## In4TeSe2S [No. 8]
PBEsol results
mean atomic volume: 26.9 Å³/atom

## ZrGe3O8 [C222], +1% biaxial strain in the (001) plane, other dimensions held
PBE results
remark: doubtful
harmonic average of the effective mass of holes over crystal directions: 3.015 m_0

## anatase-type SnO2 [I41/amd], -4.5% biaxial strain in the (100) plane
rigid-ion Morse (force field) results
mean atomic volume: 12.3 Å³/atom
experimental value: unstrained SnO2 (P42/mnm): volume = 11.91 Å³/atom (diffraction)

## Na2Ba6TaBiO12 [No. 148]
MACE-MPA-0+D3(BJ) (machine-learned potential) results
G_VRH: 40.34 GPa
VRH Young's modulus: 103.9 GPa
elastic stiffness constant C11: 136.5 GPa
elastic stiffness constant C12: 61.66 GPa
elastic stiffness constant C13: 47.87 GPa
elastic stiffness constant C33: 147.2 GPa

## WTaNbC3 [No. 156]
LDA results
formation energy from the elements: -0.38 eV/atom

## Zr2Mo2InTe8 [No. 44]
PBEsol results
electronic DOS in a window of about ±0.4 eV centered on the Fermi energy: 0.373 states/eV per atom
largest single-site spin moment (m_max): 0.000 μ_B

## α-Ga2O3, +1% biaxial strain in the (0001) plane
PBEsol results
ΔE vs. the undeformed cell: 2.551 meV atom⁻¹
average in-plane normal stress (+ tensile, − compressive): 4.470 GPa

## Ti2TaNbSi2Ge2 [No. 25], +2% biaxial strain in the (010) plane
PBE results
a: 3.692 Å
cell length b: 4.579 Å
c-axis lattice parameter: 7.728 Å
mass density: 7.258 g/cm³
mean distance to the closest neighbouring atom: 2.631 Å
smallest first-neighbour distance of titanium: 2.588 Å

## 2H-WSe2
GFN1-xTB (tight binding) results
mean atomic volume: 18.9 Å³/atom
experimental value: volume = 20.26 Å³/atom (diffraction)

## FePtPdNi [Pmmm], -3.6% biaxial strain in the (010) plane
EAM (force field) results
ΔE vs. the undeformed cell: 21.65 meV atom⁻¹
average in-plane normal stress (+ tensile, − compressive): -7.999 GPa

## Pb2ZrTiO6 [Amm2], +2% uniaxial strain along [100]
LDA results
longest center-to-vertex distance in the Zr coordination polyhedron: 2.236 Å
average Poisson strain: -0.638 %

## KLuHf2Se6 [No. 38]
PET-OMat-S (machine-learned potential) results
mean atomic volume: 29.1 Å³/atom